Calculated properties

Calculations on a neutral Al-on-V antisite in AlVO4 (space group Pnc2) (24-atom cell) with HSE06 yield a calculated largest spacing between adjacent energy levels near the Fermi level of 1.508 eV, a calculated E_LUMO − E_HOMO of 1.508 eV, a net spin magnetisation per cell of 2 μB and a largest atomic spin magnetic moment of 0.640 μB.
With DD-PBE0, we obtain for the point defect Mn_Nb in Nb1 O5 V1 (space group Pnma) (1 out of 4) a calculated largest spacing between adjacent energy levels near the Fermi level of 1.687 eV, a calculated E_LUMO − E_HOMO of 1.321 eV, a net spin magnetisation per cell of 2 μB and a largest atomic spin magnetic moment of 2.522 μB.
With LDA, we obtain for the point defect Bi_Ti in ordered Zr0.75Ti0.25O2 (space group P-43m) (1 out of 4) a calculated largest spacing between adjacent energy levels near the Fermi level of 1.559 eV and a calculated E_LUMO − E_HOMO of 0.209 eV.
Calculations on the point defect Be_B (6-fold site) in α-B (1 out of 48) with HSE06 yield a calculated largest spacing between adjacent energy levels near the Fermi level of 1.048 eV, a calculated E_LUMO − E_HOMO of 0.519 eV, a net spin magnetisation per cell of 1 μB and a largest atomic spin magnetic moment of 0.251 μB. In the lab, undoped B (phase not stated) shows a band gap of 1.5 eV (300 K).
Calculations on elpasolite K2NaCrF6 with BEEF-vdW yield a calculated largest spacing between adjacent energy levels near the Fermi level of 2.576 eV and a calculated E_LUMO − E_HOMO of 2.576 eV.
With HSE06, we obtain for Bi4 Ge1 Te7 (space group P-3m1) a calculated largest spacing between adjacent energy levels near the Fermi level of 0.961 eV and a calculated E_LUMO − E_HOMO of 0.961 eV. In the lab, Bi4 Ge1 Te7 (P-3m1) shows a band gap of 0.22 eV (0 K).
With HSE06, we obtain for the point defect Ir_Al in Al2 O3 (space group Pbcn) (1 out of 16) a calculated largest spacing between adjacent energy levels near the Fermi level of 5.160 eV and a calculated E_LUMO − E_HOMO of 5.160 eV. Experimentally, undoped Al2 O3 (R-3c) has a band gap of 8.8 eV.
Calculations on the neutral point defect Va_F (site 3 of 4) in F4 H5 In1 N1 O1 (space group P-1) (24-atom supercell) with HSE06 yield a calculated largest spacing between adjacent energy levels near the Fermi level of 5.287 eV and a calculated E_LUMO − E_HOMO of 0.000 eV.
Calculations on S substituting for F (next to 1 Al) in Na2MgAlF7 (space group Imma) (1 in 28) with HSE06 yield a calculated largest spacing between adjacent energy levels near the Fermi level of 3.588 eV, a calculated E_LUMO − E_HOMO of 2.067 eV, a net spin magnetisation per cell of 1 μB and a largest atomic spin magnetic moment of 0.630 μB.
Calculations on defect antifluorite Li6CoO4 with HISS yield a calculated largest spacing between adjacent energy levels near the Fermi level of 5.131 eV, a calculated E_LUMO − E_HOMO of 5.131 eV and a largest atomic spin magnetic moment of 2.591 μB.
With DD-RSH-CAM, we obtain for Ba1 H4 Mg1 (space group Cmcm) a calculated largest spacing between adjacent energy levels near the Fermi level of 4.102 eV and a calculated E_LUMO − E_HOMO of 4.102 eV.
Calculations on the point defect Sb_Te in Br4 Cl2 Rb2 Te1 (space group I4/m) (1 out of 4) with B1WC yield a calculated largest spacing between adjacent energy levels near the Fermi level of 1.337 eV, a net spin magnetisation per cell of 1 μB and a largest atomic spin magnetic moment of 0.215 μB.